DFT results

Formula & Space group & System & lab value & Method & Remark & Result \\
\hline
TaNbCo4 & P63mc & no spin & - & DFT (PBEsol) & - & volume 12 Å³/atom \\
iron distannide & Fddd & non-spin-polarized & - & DFT (PBEsol) & - & DOS near E$_{F}$ (about ±0.4 eV) 1.030 states/eV per atom; energy relative to the ferromagnetically initialized state 72.90 meV per Fe atom \\
BaCuIn & C2/m & - & - & r2SCAN meta-GGA & - & DOS near E$_{F}$ (about ±0.2 eV) 0.613 states/eV per atom \\
FeGaIn & Pmmm & spins alternating (100) planes & - & r2SCAN meta-GGA & - & computed bandgap energy 0.0 eV \\
GaB3N2P2 & - & sheet, +2% uniaxial strain in its plane, at right angles to a shortest lattice vector & - & GFN1-xTB (tight binding) & - & strain energy per atom 3.715 meV/atom; uniaxial stress (tension positive) 2.797 N/m \\
CmS$_{2}$ & P2$_{1}$/m & under uniaxial strain of -0.8% in the [001] direction & - & MS1 & - & net magnetic moment μ 0.0 μB per atom \\
Ga5H9 & I4mm & at 0.5 GPa & - & rev-vdW-DF2 & - & median optical transition energy 4.749 eV \\
Hg$_{3}$Zn$_{5}$S$_{6}$Te$_{2}$ & P3m1 & under uniaxial strain of -1% in the [0001] direction & - & r2SCAN meta-GGA & - & volume 24 Å³/atom \\
Y$_{5}$Nb$_{2}$O$_{12}$ & C2/m & -1% equibiaxial strain in (001) & - & DFT (PBEsol) & - & DOS near E$_{F}$ (about ±0.4 eV) 0.072 states/eV per atom; strain energy per atom 2.705 meV/atom; mean in-plane normal stress in the tension-positive convention -3.092 GPa \\
L11 PtCu & - & - & - & DFT-LDA & - & volume 13 Å³/atom \\
C3H6Cl6Si3 & P-1 & at 0.5 GPa & C3H6Cl6Si3 (P-1): a = 6.269, b = 8.241, c = 12.869 Å (single crystal, 293 K, single-crystal X-ray diffraction, on the paper's own axes) & r2SCAN+D3(BJ) & - & length of lattice vector a 6.140 Å; b lattice parameter 8.001 Å; unit cell dimension c 12.42 Å; D$_{calc}$ 1.955 g/cm3; nearest-neighbor distance averaged over all atoms 1.539 Å; minimum first-shell coordination distance d$_{min}$ of Si 1.849 Å \\
Pd$_{2}$Ge$_{2}$TeSe & P2$_{1}$ & - & - & PBEsol+DMFT & - & computed bandgap energy 0.0 eV \\
Ga$_{5}$N$_{2}$PSb$_{2}$ & R3m & external pressure of 5 GPa & - & DFT (PBEsol) & - & volume 18 Å³/atom \\
MgAg$_{2}$TeSe$_{4}$ & Imma & Imma ordering, 46% unlike pairs & - & HSE06 hybrid DFT & doubtful: it includes the strain energy of another functional's geometry & E$_{f}$ -0.4 eV atom⁻¹ \\
GaSiO$_{3}$ & P$\bar{3}$1m & - & - & G0W0+BSE & - & refractive index n at 589 nm with electron-hole interaction 1.825 \\
Ag$_{5}$Pt$_{2}$ & I4/mmm & - & - & DFT (PBEsol) & - & volume 16 Å³/atom \\
Ce$_{2}$AgAuSi$_{2}$ & P3m1 & - & - & DFT (PBEsol) & - & degree of spin polarisation around E$_{F}$ 74.75 %; maximum site-projected spin moment 0.723 μ_B \\
Pb$_{2}$CoSbO$_{6}$ & Fm$\bar{3}$m & - & - & DFT (PBEsol) & doubtful: the cells may be in different spin or electronic states, so their differences needn't come from the stated change & net magnetic moment μ 0.3 μB per atom \\
In$_{4}$Al$_{2}$P$_{5}$As & P3m1 & +1.6% equibiaxial strain in (0001), other strain components zero & - & HSE06 hybrid DFT & - & computed E$_{g}$ (direct) 1.456 eV; direction-averaged hole mass m$_{h}$ (harmonic mean) 0.264 m₀; strain energy per atom 6.654 meV/atom; mean in-plane normal stress in the tension-positive convention 2.670 GPa \\
silicon diselenide & P$\bar{3}$m1 & - & SiSe2 (phase not stated): formation enthalpy = -177.6 kJ/mol, or -0.6136 eV/atom (single crystal, 298.15 K, fluorine combustion calorimetry) & r2SCAN+rVV10 & doubtful: it includes the strain energy of another functional's geometry & E$_{f}$ -0.4 eV atom⁻¹ \\
CrRh$_{5}$ & P4/mmm & under uniaxial strain of +2.4% in the [100] direction & - & MS-B86bl & - & volume 13 Å³/atom \\
CrMoRu$_{6}$ & P$\bar{6}$m2 & under uniaxial strain of +3% in the [11$\bar{2}$0] direction & - & MACE-MPA-0 (machine-learned potential) & - & strain energy per atom 15.40 meV/atom; longitudinal stress in uniaxial tension (+) or compression (−) 11.25 GPa \\
CuAgSiSSe$_{2}$ & P2$_{1}$ & - & - & HSE06 hybrid DFT & - & E$_{f}$ -0.4 eV atom⁻¹ \\
M-niobium(V) oxide & - & - & Nb2O5 (orthorhombic, Pbam): band gap = 3.5 eV & HSE06 hybrid DFT & - & computed E$_{g}$ (direct) 3.288 eV \\
BaPbAs & P2$_{1}$/m & - & - & LAK & - & DOS near E$_{F}$ (about ±0.2 eV) 0.556 states/eV per atom \\
RuAuF6 & P-31c & - & - & HSE06 hybrid DFT & - & net magnetic moment μ 0.4 μB per atom \\
Cu$_{2}$In$_{3}$Au$_{2}$ & C2/m & - & - & PET-MAD-S 1.6 (machine-learned potential) & - & compression modulus 86 GPa \\
dreyerite (BVO) & - & under uniaxial strain of +2.25% in the [001] direction & - & WC & - & computed E$_{g}$ (direct) 2.615 eV \\
inverse spinel ferroferric oxide & - & under uniaxial strain of +2% in the [110] direction & unstrained Fe3O4 (inverse spinel, Fd-3m): saturation moment per atom = 0.586 μB (low temperature) & r2SCAN meta-GGA & - & net magnetic moment μ 0.6 μB per atom \\
ZnWSe$_{4}$ & C2/c & - & - & DFT-LDA & doubtful: it includes the strain energy of another functional's geometry & E$_{f}$ -0.1 eV atom⁻¹ \\
Zn$_{6}$S$_{2}$Se$_{3}$Te & Pm & - & - & PET-MAD-S 1.6 (machine-learned potential) & - & compression modulus 62 GPa \\
YHfNi$_{2}$ & P4/mmm & in the unit cell of YHfIr$_{2}$ & - & r2SCAN meta-GGA & - & DOS near E$_{F}$ (about ±0.2 eV) 0.615 states/eV per atom; ⟨v$_{F}$⟩ 4.347 10⁵ m/s \\